* FeGeK₂Te₄ (I-42m), +1% strain applied along the [001] axis: DFT-r2SCAN average transverse strain -0.194 %
* HgNi₂Sc₃ (P4/mmm): DFT (LDA) (remark: doubtful: it includes the strain energy of another functional's geometry) formation energy per atom -0.54 eV per atom
* fct CoPt, -1% strain applied along the [001] axis: LDA+SOC magnetic moment 1.04 μB/atom; vs expt.: unstrained CoPt (P4/mmm): net moment 1.2 μB/atom
* scheelite-type BaWO4 (I41/a), +2.4% shear strain between [110] and [001]: DFT-PBEsol strain energy E_s 0.797 meV atom⁻¹, shearing stress (τ) 0.644 GPa
* Ba₄Cd₄Ge₃Si (I4mm): DFT-HSE06 (remark: without LO-TO splitting) maximum zone-center phonon frequency (no LO-TO splitting) 207 cm-1
* AlGeTe₃ (P-31m): DD-r²SCANH calculated energy gap 1.79 eV
* PtS₃TeTi (P3m1): HSE06+D3(BJ) formation energy per atom -0.93 eV per atom
* CN₂O₂Y₂ (P-3m1), +2.25% [11-20]/[1-100] shear strain: DFT-r2SCAN strain energy E_s 1.086 meV atom⁻¹, shearing stress (τ) 1.111 GPa
* CrHf₄ (I4/m): DFT-HSE06 N(E) within ~0.2 eV of E_F 0.646 states/eV per atom, arithmetic mean of the Voigt and Reuss shear moduli 51.22 GPa, VRH Young's modulus 133.3 GPa, C11 179.8 GPa, C12 79.76 GPa, C13 62.43 GPa
* As₂Pd₂Sr (I4/mmm): HSE12s N(E) within ~0.2 eV of E_F 0.319 states/eV per atom
* Rb₂PtF₆ (rubidium hexafluoroplatinate(IV)) (Fm-3m): DFT-r2SCAN lowest ω_opt(Γ) (< 0 if imaginary) 71.09 cm-1
* Al₂RhTi (P4/mmm): DFT-PBEsol N(E) within ~0.2 eV of E_F 0.677 states/eV per atom, ⟨v_F⟩ 3.349 10⁵ m/s, arithmetic mean of the Voigt and Reuss shear moduli 81.43 GPa, VRH Young's modulus 206.9 GPa, C11 260.1 GPa, C12 82.23 GPa